First-principles data

wurtzite zinc monoxide, biaxially strained by +0.75% in the (0001) plane; PET-OMat-S+D3(BJ) (machine-learned potential); volume 12.2 Å³ per atom; vs expt.: unstrained ZnO (P63mc): volume 11.90 Å³/atom (293 K, diffraction)
3C-carborundum (F-43m); PET-OMAD-S (machine-learned potential); shear modulus (Hill average) 173.5 GPa; Young's modulus (Hill average) 409.3 GPa; elastic constant C11 370.3 GPa; elastic constant C12 134.1 GPa; elastic constant C44 224.6 GPa; Poisson's ratio (Hill average) 0.179; vs expt.: shear modulus 192 GPa (zinc blende (3C, beta), quoted earlier experiment), Young's modulus 400 GPa (β, ceramic), C11 390 GPa (cubic), C12 136 GPa (3C), C44 256 GPa (β, single crystal, 298 K), Poisson's ratio 0.17 (3C, 298 K, isotropic aggregate average from single-crystal elastic constants)
1T-stannic sulfide; PBE+rVV10L; volume 23.6 Å³ per atom
ordered Sn0.25Si0.75 (P-4m2), biaxially strained by +0.75% in the (001) plane; optB88-vdW; energy relative to the unstrained cell 1.088 meV/atom; mean in-plane stress, positive in tension 0.915 GPa
zinc telluride (F-43m), under 0.5 GPa pressure; WC; electron effective mass 0.08 electron masses; vs expt.: ZnTe (cubic, F-43m) at ambient pressure: electron mass 0.122 m_e
hexagonal delafossite copper scandium oxide; DFT-PBEsol; density 4.627 g/cm³; mean distance to the nearest neighbour 1.890 Å; lattice constant a 3.207 Å; lattice constant c 11.32 Å; mean distance from the Sc site to its 6 nearest neighbours 2.111 Å; vs expt.: a = 3.223, c = 11.413 Å
Ag3Sn (Pm-3m); DFT-PBEsol; mean Fermi velocity 11.72 10⁵ m/s; Drude plasma energy (mean over directions) 8.000 eV; resistivity times mean free path, ρλ (mean over directions) 9.362 10⁻¹⁶ Ω m²
WMoC (R3m); DFT-PBEsol; resistivity times mean free path, ρλ (mean over directions) 8.293 10⁻¹⁶ Ω m²; resistivity times mean free path, ρλ (in the basal plane) 7.287 10⁻¹⁶ Ω m²; resistivity times mean free path, ρλ (along c) 11.46 10⁻¹⁶ Ω m²; Poisson's ratio (Hill average) 0.306; longitudinal speed of sound in a polycrystal 6.195 km/s; transverse speed of sound in a polycrystal 3.274 km/s
rhombohedral potassium metaniobate (R3m); DFT-PBEsol; lowest optical phonon at the zone centre (negative if imaginary) 179.3 cm⁻¹; mean lattice thermal conductivity at 300 K 8.078 W/(m K); lattice thermal conductivity across the c axis at 300 K 8.072 W/(m K); mean lattice thermal conductivity at 300 K with a single isotope of each element 8.125 W/(m K); vs expt.: KNbO3 (orthorhombic, Amm2): thermal conductivity 4 W/(m K)
zinc blende ZnS (F-43m); PBEsol+D3(BJ); hole mass (harmonic mean over directions) 0.342 m_e; vs expt.: hole mass 0.59 m_e (zincblende, 300 K)
B2 cobalt monoaluminide (Pm-3m); PET-OMAD-S (machine-learned potential); shear modulus (Hill average) 114.3 GPa; Young's modulus (Hill average) 283.0 GPa; elastic constant C11 287.0 GPa; elastic constant C12 126.5 GPa; elastic constant C44 144.9 GPa; Poisson's ratio (Hill average) 0.238; vs expt.: Young's modulus 294 GPa (B2)
purple plague (gold dialuminide), biaxially strained by +1% in the (001) plane; DFT-PBEsol; phonon-limited resistivity at 300 K 5.9 μΩ cm; vs expt.: unstrained AuAl2 (Fm-3m): resistivity 8 μΩ cm (295 K, quoted from Jan et al.)